As measured, ZnTe (F-43m) has an electron affinity of 3.53 eV.
Q: What does HSE06@PBE give for the (101̄0) facet of ZnTe (space group P6₄22, #181) (film thickness 6.2 Å)?
A: The E_vac − E_CBM is 3.6 eV.

Task: estimate the LDA result for the (010) surface of Cd2HgSTe2 (space group Imm2) (6.7 Å film).
Answer: valence band maximum below the vacuum level 5.3 eV

Task: estimate the r2SCAN result for ordered CaI₁.₅Br₀.₅ (space group C2/m, #12).
Answer: volumetric mass density 3.764 g cm⁻³, average nearest-neighbour interatomic distance 3.028 Å, lattice parameter a 14.14 Å, b-axis lattice constant 9.090 Å, c-axis lattice parameter 10.02 Å and lattice parameter β (conventional cell) 132.2 °

Task: estimate the rev-vdW-DF2 result for a sheet of GeSb2Se4 (space group R3m) (1 layer).
Answer: energy of cleavage 0.4 J/m²

Q: What does PBEsol give for the (100) facet of BiVO₄ (space group P4/nbm, #125) (film thickness 5.6 Å)?
A: The E_vac − E_CBM is 5.1 eV.

Task: estimate the r2SCAN result for the (010) surface of ZrTiSi2 (space group P21/m) (3.7 Å film) (remark: doubtful: it includes the strain energy of another functional's geometry).
Answer: E_surf 1.9 J/m²

Task: estimate the TPSS result for the (001) surface of PtPdSe2S2 (space group P21/c) (11.3 Å film) (remark: doubtful: it includes the strain energy of another functional's geometry).
Answer: E_surf 0.5 J/m²

Q: What does PBE give for Co₂Ni₃Cu (space group Cm, #8)?
A: The magnetization M is 0.9 μ_B/atom.

Task: estimate the RPBE result for a neutral carbon-site vacancy (next to 3 Hf and 1 Si) in HfSiC₂ (space group R3m, #160) (28-atom cell, chemical potentials of the pure elements) (remark: doubtful: it includes the strain energy of another functional's geometry).
Answer: formation energy 1.2 eV

Q: What does r2SCAN give for the (110) facet of vacancy-ordered double perovskite Cs₂PtBr₆ (film thickness 7.5 Å)?
A: The E_vac − E_CBM is 4.8 eV.

Task: estimate the MACE-MPA-0 (machine-learned potential) result for spinel CdGa2O4 (space group Fd-3m).
Answer: average volume per atom 12 Å³ per atom

Task: estimate the PBE result for the (100) surface of HfZrO4 (space group I-4m2) (4.0 Å film).
Answer: E_vac − E_CBM 2.8 eV

Task: estimate the PBEsol result for WMoO6 (space group P4mm).
Answer: average volume per atom 14 Å³ per atom

Task: estimate the r²SCAN+rVV10 result for a (11-20) film of LiGaS2 (about 8 Å thick (on the ordered crystal's own axes), with O for the outermost S).
Answer: E_vac − E_CBM 3.3 eV

Task: estimate the PBEsol result for BiSb5Ni6 (space group R32).
Answer: formation energy from the elements -0.3 eV atom⁻¹

Task: estimate the PBE+D3 result for CdInAlO₄ (space group R3m, #160).
Answer: hole effective mass (harmonic mean over directions) 3.013 m_e

Q: What does PBEsol give for RbK₂B₂Ta₃O₁₂ (space group Amm2, #38)?
A: The volumetric mass density is 5.773 g cm⁻³, the average nearest-neighbour interatomic distance is 1.846 Å, the lattice parameter a is 3.917 Å, the b-axis lattice constant is 15.27 Å, the c-axis lattice parameter is 8.848 Å and the average distance between K and its 17 nearest neighbours is 3.083 Å.

Task: estimate the PBE result for a neutral carbon-site vacancy (site 1 of 8) in TiSiC₂ (space group P3m1, #156) (48-atom cell, chemical potentials of the pure elements).
Answer: formation energy 1.0 eV

Q: What does PBE give for NiPdPt2Co4O8 (space group C2/m)?
A: The formation energy from the elements is -0.9 eV atom⁻¹.

Q: What does PBE+D3(BJ) give for a free-standing 2D crystal of ZnSe (space group P4/nmm, #129) (thickness 1 layer)?
A: The average nearest-neighbour interatomic distance is 2.522 Å, the geometric thickness (center to center of the outermost atoms) is 3.037 Å and the lattice parameter a is 4.026 Å.

Q: What does PBEsol give for a neutral gallium-site vacancy in Ru₃Ga (space group P6₃/mmc, #194) (24-atom simulation cell)?
A: The mean radial displacement of the defect's first coordination shell (positive outward) is -0.060 Å and the displacement d_max of the most displaced host atom is 0.107 Å.

Q: What does LDA give for the (001) facet of MgGeO₃ (space group C2/m, #12) (film thickness 18.7 Å) (remark: doubtful: it includes the strain energy of another functional's geometry)?
A: The E_surf is 0.9 J/m².

Q: What does PBE give for ordered Hf₀.₅Zr₀.₅N (space group P6̄m2, #187)?
A: The lattice parameter a is 3.173 Å, the c-axis lattice parameter is 5.473 Å, the volumetric mass density is 10.36 g cm⁻³, the average nearest-neighbour interatomic distance is 2.281 Å and the shortest nearest-neighbor distance is 2.276 Å.

Task: estimate the PBE result for TiWV₂Ge₈ (space group C222, #21).
Answer: volumetric mass density 8.198 g cm⁻³, average nearest-neighbour interatomic distance 2.593 Å, lattice parameter a 8.619 Å, b-axis lattice constant 8.715 Å, c-axis lattice parameter 4.932 Å and average distance between Ti and its 10 nearest neighbours 2.758 Å

Q: What does PBEsol+D3(BJ) give for the (110) surface of chalcopyrite MgSnAs2 (space group I-42d) (4.3 Å film)?
A: The valence band maximum below the vacuum level is 5.4 eV.

Q: What does PBE0@PBE give for the (010) facet of BaSeS (space group Cc, #9) (film thickness 7.4 Å)?
A: The valence band maximum below the vacuum level is 4.8 eV.

Q: What does r2SCAN give for the (100) surface of PtAuSn8 (space group C222) (12.9 Å film) (remark: doubtful: the cells may differ in a second way, such as a distortion that only some of them made, so their differences needn't come from the stated change)?
A: The electronic density of states near the Fermi level (within about 0.2 eV) is 0.423 states/eV per atom.

Q: What does optB88-vdW give for a neutral tungsten-on-iridium antisite defect in WRuIr₂O₈ (space group Cmmm, #65) (24-atom simulation cell)?
A: The electronic density of states near the Fermi level (within about 0.4 eV) is 0.330 states/eV per atom.

When Cr3GeN (P-421m) is measured, the volume is 11.59 Å³/atom (diffraction).
Task: estimate the PET-MAD-S 1.6 (machine-learned potential) result for Cr₃GeN (space group P4̄2₁m, #113).
Answer: average volume per atom 11 Å³ per atom

Q: What does PBEsol give for a neutral Al vacancy (site 1 of 3) in TiAl2 (space group Cmmm) (36-atom cell)?
A: The electronic density of states near the Fermi level (within about 0.4 eV) is 0.555 states/eV per atom.

Q: What does PBE give for the (0001) facet of MgCuO₃ (space group R3̄, #148) (film thickness 9.1 Å)?
A: The E_vac − E_CBM is 7.3 eV.

Q: What does LDA give for Si₂CGe (space group P4̄m2, #115)?
A: The electronic density of states near the Fermi level (within about 0.4 eV) is 0.187 states/eV per atom.